First-principles data

compound  symmetry  case  theory  remark  maximum zone-center phonon frequency (no LO-TO splitting) [cm^-1]  measured
CsLiGa2S4  I-4  -  r²SCAN  without LO-TO splitting  365  -
CdZnHg2STe3  Amm2  -2.4% biaxial strain in the (001) plane  GGA-PBEsol  without LO-TO splitting  238  -
BTe  #42  -  rVV10  without LO-TO splitting  925  -
CaCuO2  #123  biaxial ε_∥ = +2%, (100) plane  GGA-PBEsol  without LO-TO splitting  637  CaCuO2 (infinite-layer, P4/mmm): highest zone-centre phonon = 573 cm⁻¹ (film, 300 K, infrared reflectivity)
Ba2CuAgN  #123  -  SOGGA  without LO-TO splitting  663  -
NiIn2  #123  -  GGA-PBEsol  without LO-TO splitting  217  -
Co2HfGa  #123  -  HSE  without LO-TO splitting  245  -
WPt2  Immm  -2.25% uniaxial strain along [100], other dimensions held  GGA-PBEsol  without LO-TO splitting  193  -
Sc3AlN  #221  -  r²SCAN  without LO-TO splitting  510  -
RbPbIrH6  P3m1  -  GGA-PBEsol  without LO-TO splitting  2024  -
CaLaS2F  P4/nmm  -  HSE  without LO-TO splitting  395  -
1T-HfS2  #164  +1.2% axial strain in the [1-100] direction  rev-vdW-DF2  without LO-TO splitting  325  unstrained HfS2 (1T, P-3m1): highest zone-centre phonon = 340.2 cm⁻¹ (300 K, Raman scattering)